Calculated properties

[r2SCAN+rVV10] MgH6C2O6S2 (P-3): calculated density = 1.74 g/cc, E_compound − E_competing phases = 148 meV per atom, cohesive energy Ec = 4.29 eV per atom
[r2SCAN] tetragonal Ru₂Ge₃: V/N = 15.3 Å^3/atom; vs experimental value: volume = 14.76 Å³/atom (diffraction)
[PBE] Be₃B (P-3m1): magnetic moment per atom = 0.00 μB per atom
[PBE] Ca2MnAs2 (Ibam): V/N = 23.9 Å^3/atom